{"formula": "trigonal Br1 I5 P3 Rh3", "sg": "P31m", "xc": "vdW-DF2", "incompressibility [GPa]": 30}
{"formula": "trigonal B2 Ga1 P2 Sb1", "sg": "P3m1", "xc": "HSE06 hybrid DFT", "incompressibility [GPa]": 112}
{"formula": "cubic BAs", "sg": "F-43m", "xc": "AFQMC", "incompressibility [GPa]": 145, "measured": "bulk modulus = 148 GPa (zinc blende)"}
{"formula": "rhombohedral BeCd2ZnS4 (beryllium cadmium zinc sulfide)", "sg": "R3m", "xc": "DFT (PBEsol)", "incompressibility [GPa]": 69}
{"formula": "rhombohedral Cs3KPb4O6 (cesium potassium lead oxide)", "sg": "R3", "xc": "HSE06 hybrid DFT", "incompressibility [GPa]": 17}
{"formula": "rhombohedral As1 Cl1 Sr2", "sg": "R-3m", "xc": "BEEF-vdW", "incompressibility [GPa]": 27}
{"formula": "orthorhombic Ta2WRu3 intermetallic", "sg": "Amm2", "xc": "PET-MAD-S 1.6 (machine-learned potential)", "incompressibility [GPa]": 246}
{"formula": "tetragonal Ca3Li2Al intermetallic", "sg": "P4/mmm", "xc": "DFT (PBEsol)", "incompressibility [GPa]": 22}
{"formula": "orthorhombic Al4 As3 Bi1", "sg": "Amm2", "xc": "r2SCAN meta-GGA", "incompressibility [GPa]": 65}
{"formula": "orthorhombic Cd3Cu intermetallic", "sg": "Pmm2", "xc": "DFT (PBEsol)", "incompressibility [GPa]": 82}
{"formula": "monoclinic As1 Cu3 Se2 Te2", "sg": "C2", "xc": "MACE-MPA-0 (machine-learned potential)", "incompressibility [GPa]": 46}
{"formula": "trigonal BaZrWO6 (barium zirconium tungsten oxide)", "sg": "P312", "xc": "DFT (PBEsol)", "incompressibility [GPa]": 91}
{"formula": "rhombohedral In2PbI6 (indium lead iodide)", "sg": "R3", "xc": "DFT (PBEsol)", "incompressibility [GPa]": 12}
{"formula": "Ga4As3P", "sg": "Cm", "xc": "DFT (PBEsol)", "incompressibility [GPa]": 73}
{"formula": "monoclinic SrZnF5 (strontium zinc fluoride)", "sg": "C2/c", "xc": "r2SCAN meta-GGA", "incompressibility [GPa]": 62}
{"formula": "monoclinic Au5In intermetallic", "sg": "C2/m", "xc": "DFT (PBEsol)", "incompressibility [GPa]": 152}